First-principles data

| crystal | symmetry | case | experiment | method | remark | V/N [Å^3/atom] |
|---|---|---|---|---|---|---|
| PtNi7Si8 | Cm | - | - | r2SCAN+rVV10 | - | 12.3 |
| simple cubic elemental antimony | - | at a pressure of 1 GPa | Sb (Pm-3m) at ambient pressure: volume 31.55 Å³/atom (diffraction) | r²SCAN | - | 28.9 |
| PbSiC2 | No. 156 | P3m1 site ordering, fraction of unlike pairs = 12% | - | PBE | - | 14.4 |
| PbGa2O4 | No. 9 | - | PbGa2O4 (P1): volume 15.07 Å³/atom (diffraction) | SevenNet-l3i5 (machine-learned potential) | - | 15.8 |
| W3Mo5N8 | No. 156 | - | - | PBEsol | - | 9.9 |
| MgZnF4 | No. 65 | - | - | PBE+D4 | - | 11.8 |
| W2Mo2S7Se | No. 6 | (001)-plane biaxial strain: -1.5% | - | PBE+D3(BJ) | - | 17.2 |
| Mn4Al11 | No. 2 | (100)-plane biaxial strain: +1.2% | unstrained Mn4Al11 (P-1): volume 14.45 Å³/atom (diffraction) | PET-OMat-S (machine-learned potential) | - | 14.2 |
| AgCu2Sn | No. 225 | (111)-plane biaxial strain: +3% | - | PBE | - | 16.9 |
| CuZnAsF | P3m1 | at 6 GPa | - | PBEsol | - | 15.5 |
| Ba2MnFeO6 | No. 123 | -1.6% [100] uniaxial strain | - | PBEsol | - | 11.8 |
| NiZnO2 | P-4m2 | - | - | PBEsol | not the ground state | 11.2 |
| CaTiSiO5 (calcium titanosilicate) | No. 15 | (100)-plane biaxial strain: +1.5% | unstrained CaTiSiO5 (C2/c): volume 11.49 Å³/atom (diffraction) | PBEsol | - | 11.8 |
| L10 CoPd | - | - | - | PET-OMat-S (machine-learned potential) | - | 13.3 |
| Hf2VSe3Te3 | No. 156 | - | - | PBE+D3(BJ) | - | 24.8 |
| zinc-blende ZnS | No. 216 | (001)-plane biaxial strain: -1.5% | unstrained ZnS (F-43m): volume 20.51 Å³/atom (diffraction) | Stillinger-Weber (force field) | - | 19.5 |